Simulation summary

r2SCAN+rVV10 run on Y2SnSe5 [C2/m] finished: energy of formation = -1.5 eV/atom
DFT-r2SCAN run on Hf₃Ni₂Si₃ [Cmcm] finished: density = 10.16 g/cm³, energy above competing phases = -6 meV/atom, cohesive energy = 6.20 eV/atom, states at Fermi level = 0.40 per eV per atom; vs expt.: density 9.97 g/cm³ (orthorhombic, X-ray density, X-ray diffraction)
DFT-r2SCAN run on NaCuSe [P63mc] finished: volume = 23 Å³/atom; vs expt.: NaCuSe (P4/nmm): volume 19.11 Å³/atom (diffraction)
DFT-r2SCAN run on KSb₄F₁₃ [I4̄] finished: energy of formation = -2.6 eV/atom
r2SCAN+rVV10 run on K₂TiS₃ [C2/c] finished: volume = 26 Å³/atom
DFT-r2SCAN run on Na2CS3 [C2/c] finished: net moment = 0.0 μB/atom
DFT-r2SCAN run on CaNiSb [F-43m] finished: energy of formation = -0.6 eV/atom
r2SCAN+U run on Ba₃FeTa₂O₉ [P3̄m1] finished: largest atomic moment = 3.51 μB, magnetisation = 0.00 T, lead of parallel spins over the best other order = -1 meV per magnetic atom
DFT-r2SCAN run on LaAlH₆ [R3̄m] finished: energy of formation = -0.3 eV/atom
DFT-r2SCAN run on UPtAs [P6₃/mmc] (remark: the magnetic order is undecided) finished: largest atomic moment = 2.60 μB, magnetisation = 0.55 T, size of the spin polarisation at Fermi level = 85 %, lead of parallel spins over the best other order = 4 meV per magnetic atom
a learned potential run on Sr₃Mn₂O₈ [R3̄m] finished: height above the crystal of the lowest other structure that a search finds, as a learned potential alone relaxes both = 68 meV per atom
DFT-PBE run on Ca₃Al [Fm3̄m] finished: volume = 31 Å³/atom